KSrIn3P4 (P-43m); r2SCAN+D3(BJ); formation energy: -0.20 eV per atom
ZnFe₂Se₄ (Fd3̄m, No. 227); MACE-MPA-0 (machine-learned potential); lowest optical phonon at the zone centre (negative if imaginary): 76.76 cm⁻¹
SiGe (Imm2); DFT (r2SCAN); shear modulus (Hill average): 62.15 GPa; Young's modulus (Hill average): 149.4 GPa; Poisson's ratio (Hill average): 0.202; Vickers hardness (empirical estimate): 9.385 GPa; longitudinal speed of sound in a polycrystal: 6.523 km/s
Fe3InO6 (R3); r2SCAN+rVV10; largest spin moment on one atom: 4.052 μB
LaCo₅ (Cccm, No. 66), -1.2% uniaxial deformation along [010]; DFT (LDA); largest spin moment on one atom: 1.223 μB; energy relative to the unstrained cell: 0.554 meV/atom; uniaxial stress, positive in tension: -1.245 GPa; vs expt.: unstrained LaCo5 (P6/mmm): ordered moment 1.76 μB (for Co, 293 K, time-of-flight neutron powder diffraction)
SnSi₂C₃ (P3m1, No. 156); DFT-PBE; calculated smallest direct gap: 2.413 eV
LiFeS₂O₈ (C2/m, No. 12); DFT-PBEsol; lattice constant a: 7.924 Å; lattice constant b: 5.196 Å; density: 3.076 g/cm³; mean distance to the nearest neighbour: 1.553 Å; β of the conventional cell: 93.72 °; shortest distance from S to its first shell of neighbours: 1.442 Å
Ta₂WCo₉ (R3m, No. 160), +0.75% uniaxial deformation along [0001]; MACE-MPA-0 (machine-learned potential); energy relative to the unstrained cell: 0.724 meV/atom; uniaxial stress, positive in tension: 2.575 GPa
AlSb (F-43m), +3% biaxial strain in the (111) plane; RPBE; energy relative to the unstrained cell: 17.39 meV/atom; mean in-plane stress, positive in tension: 2.860 GPa
Cu3O2Se (P-6m2), at 5 GPa; DFT-PBEsol; volume: 12.9 Å³ per atom
RbKBrI (P4/mmm, No. 123), (001) in-plane biaxial strain of +1.2%; DFT-PBE (remark: without LO-TO splitting); highest zone-center phonon: 95 cm⁻¹
YSi₂VO₈ (I4̄m2, No. 119); mBJ; hole mass (harmonic mean over directions): 3.237 m_e
C40 vanadium disilicide; MACE-MPA-0 (machine-learned potential); volume: 12.6 Å³ per atom; vs expt.: volume 12.82 Å³/atom (diffraction)
PZT 50/50 (Pmm2, No. 25), +1% uniaxial deformation along [001]; DFT-PBE; lattice constant a: 4.023 Å; lattice constant b: 7.968 Å; lattice constant c: 4.496 Å; density: 7.481 g/cm³; mean distance to the nearest neighbour: 2.042 Å; shortest distance from Pb to its first shell of neighbours: 2.487 Å
Ag2CoAl (P3m1); DFT-PBE (remark: doubtful); magnetic moment: 0.27 μB per atom
chalcopyrite CdSnSb₂, (001) in-plane biaxial strain of +0.75%; DFT-PBEsol; volume: 34.1 Å³ per atom
Ti2CrB2 (P4/mbm); DFT (r2SCAN); formation energy: -0.66 eV per atom
MgZnSe₂ (R3m, No. 160), +1.5% biaxial strain parallel to (0001), zero out-of-plane strain; PET-MAD-S 1.6 (machine-learned potential); lowest optical phonon at the zone centre (negative if imaginary): 58.12 cm⁻¹
PbSrSb₄O₁₂ (P3̄1m, No. 162); SevenNet-l3i5 (machine-learned potential); elastic constant C44: 34.71 GPa
Al₄PSb₃ (Amm2, No. 38); DFT-PBE; density: 3.781 g/cm³; mean distance to the nearest neighbour: 2.550 Å; lattice constant a: 4.277 Å; lattice constant b: 8.561 Å; lattice constant c: 12.10 Å; mean distance from the Al site to its 4 nearest neighbours: 2.623 Å
NaPSe₂ (C2/m, No. 12); DFT-PBEsol; electron effective mass: 0.47 electron masses
PrAlO2S (P4/mmm), on the lattice of PrTiO2S; DFT-PBE (remark: doubtful); density of states within about 0.2 eV of the Fermi level: 1.363 states/eV per atom
Al₅GaSb₆ (P31m, No. 157); PBE+D3 (remark: doubtful: it includes the strain energy of another functional's geometry); formation energy: -0.16 eV per atom
cubic CsPbBr3 (Pm-3m); DFT-PBEsol; Poisson's ratio (Hill average): 0.323; longitudinal speed of sound in a polycrystal: 2.656 km/s; transverse speed of sound in a polycrystal: 1.357 km/s; elastic Debye temperature: 131.6 K
Ti₆AlSiC₄ (P6̄m2, No. 187), at 8 gigapascals; DFT-PBE; change in volume: -4.213 %
LuTaO4 (P-4m2), at 10 GPa; DFT-PBEsol; volume: 10.6 Å³ per atom; vs expt.: LuTaO4 (P2/c) at ambient pressure: volume 11.92 Å³/atom (diffraction)
Pb₂CoSe₂Te (P3m1, No. 156); vdW-DF-cx; volume: 24.5 Å³ per atom
GeSi₂O₆ (C2, No. 5); rigid-ion Morse (force field); volume: 13.7 Å³ per atom
TaWN₂ (Imm2, No. 44), +6.75% shear, axes [100] and [001]; DFT-PBEsol; density of states within about 0.2 eV of the Fermi level: 0.355 states/eV per atom; mean Fermi velocity: 5.323 10⁵ m/s
Cd₂SeTe (P3m1, No. 156), (0001) in-plane biaxial strain of +1.5%; DFT-PBE (remark: without LO-TO splitting); highest zone-center phonon: 162 cm⁻¹
Rb2Cu2Cl3Br3 (Cm); DFT (LDA) (remark: doubtful); formation energy: -1.44 eV per atom
Ga₅AlPAs₅ (P3m1, No. 156), +0.5% uniaxial deformation along [11̄00]; HSE06@PBE; calculated band gap: 1.17 eV